formula, space group, functional, remark, result, measured
LaLuO3, P3m1, PBE+D3(BJ), doubtful: it includes the strain energy of another functional's geometry, formation energy -3.43 eV atom⁻¹, -
NaYbS2, No. 166, HSEsol, 4f levels left out, calculated energy band gap 3.23 eV, "optical gap = 2.7 eV (roughly, at an unstated temperature, by optical absorption)"